At the DFT-PBEsol level, BGaInP3 in Imm2 (remark: doubtful: the gap is so narrow that the bands may be inverted) shows a m_e* of 0.31 m₀.

According to DFT-r2SCAN, TeY in P-6m2 has an average DOS within approximately ±0.2 eV of the Fermi level of 1.285 states/eV per atom, an average Fermi velocity of 2.811 10⁵ m/s, a Drude ħω_p (rms average over x, y and z) of 3.679 eV, an in-plane Drude plasma frequency of 3.786 eV, an intraband plasma energy for polarisation parallel to the c axis of 3.456 eV and a ρ × λ (directional average) of 13.02 10⁻¹⁶ Ω m².

According to DFT-PBEsol, CuIr in P-6m2 has a bulk modulus B of 268 GPa.

As measured, ZnS (F-43m) has a volume of 19.09 Å³/atom (diffraction). At the DFT-PBEsol level, zinc-blende ZnS in F-43m shows an atomic volume of 19.2 Å³/atom.

Experiment gives Lu (P63/mmc) at ambient pressure a resistivity of 58.2 μΩ cm (polycrystal, 295 K, handbook value). At the DFT-PBEsol level, hcp Lu (under 4 GPa pressure) shows an electrical resistivity at 300 K of 36.8 μΩ·cm.

According to DFT-PBE, rock-salt MgO (uniaxial strain ε = +1.6% along [001]) has a hole effective mass (harmonic mean over directions) of 0.857 m₀.

In experiments on PbS (Fm-3m), the volume is 26.15 Å³/atom (diffraction). At the DFT-PBEsol level, rock-salt PbS shows an atomic volume of 25.6 Å³/atom.

As measured, GaP (F-43m) has a band gap of 2.26 eV (approximate). According to GW (G0W0 from PBEsol), zinc-blende GaP in F-43m has a calculated band-gap energy of 2.05 eV.